Simulation summary

Q: What does r2SCAN give for CoTi3S6 (R-3, rhombohedral)?
A: The mean atomic volume is 16.5 Å3/atom.

Task: estimate the PBEsol result for In4SnSb2Se (Fmm2).
Answer: mean atomic volume 33.7 Å3/atom

Q: What does HSE06+D3 give for C12H4P2Se2 (P-1, triclinic) (under 2 GPa pressure)?
A: The computed minimum direct band gap is 1.174 eV.

Task: estimate the PBEsol+D3(BJ) result for C16H20S2 (P-1) (at 1 GPa).
Answer: computed Eg 2.36 eV

Task: estimate the PBEsol result for Cs3SbF6 (R3) (remark: doubtful).
Answer: hole effective mass (harmonic mean over directions) 4.014 mₑ

Q: What does PBEsol give for Mo6Co7 (R-3m)?
A: The mean density of states in a window of roughly ±0.4 eV centred on EF is 1.173 states/eV per atom, the degree of spin polarisation around EF is -5.29 % and the maximum atom-resolved spin moment is 1.022 Bohr magnetons.

Q: What does r2SCAN give for Cu5AgNi (R3m, rhombohedral) (+2% biaxial (0001) strain at constant perpendicular cell length)?
A: The average nearest-neighbor distance ⟨dNN⟩ is 2.536 Å, the shortest Ni–neighbor distance in the first coordination shell is 2.484 Å and the distance from nickel to the furthest atom in its first coordination sphere is 2.727 Å.

Q: What does r2SCAN give for Cu3NiCo (Cm, monoclinic) (under +3.6% shear between [001] and [010])?
A: The total magnetic moment per atom is 0.48 μB per atom.

Q: What does PET-OMat-S (machine-learned potential) give for Ni4Sc8AgLi3 (I4/mmm, tetragonal)?
A: The lowest q = 0 optical phonon frequency ν_opt (minus sign if imaginary) is 58.90 cm^-1.

Q: What does MACE-MPA-0 (machine-learned potential) give for PtPdTa2Ge2 (Pmc21, orthorhombic)?
A: The bulk modulus B0 is 200 GPa.

Q: What does PBEsol give for Y3NiLiCuAl3 (P-62c) (+2.4% biaxial strain in the (0001) plane)?
A: The mean atomic volume is 19.1 Å3/atom.

Q: What does PBEsol give for MnLi2SiSe4 (I-42m, tetragonal) (+1.5% biaxial strain parallel to (001))?
A: The hole effective mass (harmonic mean over directions) is 0.653 mₑ, the maximum atom-resolved spin moment is 4.216 Bohr magnetons, the E(ε) − E(0) is 1.844 meV per atom and the mean in-plane stress σ∥ (positive = tensile) is 0.882 GPa.

Q: What does GFN1-xTB (tight binding) give for δ′-Ti2N (under uniaxial strain of -1.2% in the [001] direction)?
A: The mean atomic volume is 12.2 Å3/atom.
In the lab, unstrained Ti2N (I41/amd) shows a volume of 12.58 Å³/atom (diffraction).

Q: What does SG4 give for CoV2 (I4/mcm, tetragonal) (fixed Nb2Co cell)?
A: The computed Eg is 0.00 eV.

Task: estimate the MGGAC result for UYO4 (P4/mmm, tetragonal) (+2.4% biaxial strain parallel to (001)) (remark: doubtful).
Answer: mean density of states in a window of roughly ±0.2 eV centred on EF 0.159 states/eV per atom and degree of spin polarisation around EF 100 %

Task: estimate the r2SCAN+rVV10 result for GeAs2Te4 (R-3m, rhombohedral) (+1% biaxial (0001) strain at constant perpendicular cell length).
Answer: E(ε) − E(0) 1.974 meV per atom and mean in-plane stress σ∥ (positive = tensile) 1.142 GPa

Task: estimate the PBEsol result for Ni2Pd3CoFe2 (R3m, rhombohedral).
Answer: total magnetic moment per atom 1.19 μB per atom

Task: estimate the PBEsol result for LiSb3O4Br2 (Amm2, orthorhombic) (-2% biaxial strain parallel to (100)).
Answer: me* 0.56 mₑ

Task: estimate the r2SCAN result for Mo6NbTa2 (C2/m, monoclinic).
Answer: avg. NN distance at the Nb site (8 neighbors) 2.784 Å

Q: What does r2SCAN give for FeRe5 (Cmmm, orthorhombic)?
A: The mean atomic volume is 14.2 Å3/atom.

Q: What does PBEsol give for SnTi2 (P63/mmc, hexagonal) (under +3.6% shear between [1-100] and [0001]) (remark: doubtful: the average over energy may be far from the value at the Fermi level itself, and can even change the other way)?
A: The mean density of states in a window of roughly ±0.2 eV centred on EF is 0.618 states/eV per atom.

Q: What does BEEF-vdW give for In8Ge3 (C2/m, monoclinic) (remark: doubtful)?
A: The mean density of states in a window of roughly ±0.4 eV centred on EF is 0.428 states/eV per atom.

Task: estimate the PET-OMAD-S (machine-learned potential) result for In3BN4 (P-6m2).
Answer: formation energy from the elements 0.50 eV atom⁻¹

Q: What does HSE06 give for FeSbTe (P21/c) (+2.25% uniaxial strain along [100], other dimensions held)?
A: The computed minimum direct band gap is 0.981 eV, the hole effective mass (harmonic mean over directions) is 0.443 mₑ, the E(ε) − E(0) is 6.739 meV per atom and the uniaxial stress (+ tensile, − compressive) is 4.797 GPa.